Simulation summary

Compound & Space group & System & Theory & Calculated widest band gap in the vicinity of the Fermi level [eV] & Calculated energy gap between occupied and unoccupied states [eV] & observed \\
\hline
Cd₂HgZn₂Te₅ & Cm & In substitutional on Cd (In_Cd) (site 1 of 2), sublattice concentration 1/6 & HSE06 hybrid DFT & 0.740 & 0.000 & - \\
BaZrO3 & I4/mcm & Ga substituting for Zr, 1 in 6 & r2SCAN meta-GGA & 3.794 & 0.000 & undoped BaZrO3 (perovskite, Pm-3m): band gap 5.0 eV (powder, optical spectroscopy) \\
In₃Ga₃Al₂P₈ & P4̄ & - & HSE06 hybrid DFT & 2.345 & 2.345 & - \\
Tl₃TaS₄ & I4̄3m & Nb substitutional on Ta (Nb_Ta), sublattice concentration 1/4 & r2SCAN meta-GGA & 2.848 & 2.848 & undoped Tl3TaS4 (I-43m): band gap 2.6 eV \\
LaAgSeTe & P21/c & neutral Se-on-Te antisite, 32-atom cell & GW (G0W0 from r²SCAN) & 1.319 & 1.319 & - \\
ordered MoS₀.₆Se₁.₄ & Cm & neutral Se self-interstitial (Seᵢ), 45-site supercell & DFT-LDA & 0.711 & 0.711 & - \\
K₂TlAsCl₆ & R3 & - & mBJ & 2.834 & 2.834 & - \\
Ga₂Al₂NP₃ & P1 & neutral Ga monovacancy (V_Ga) (next to 1 N), 32-site supercell & r2SCAN meta-GGA & 0.285 & 0.000 & - \\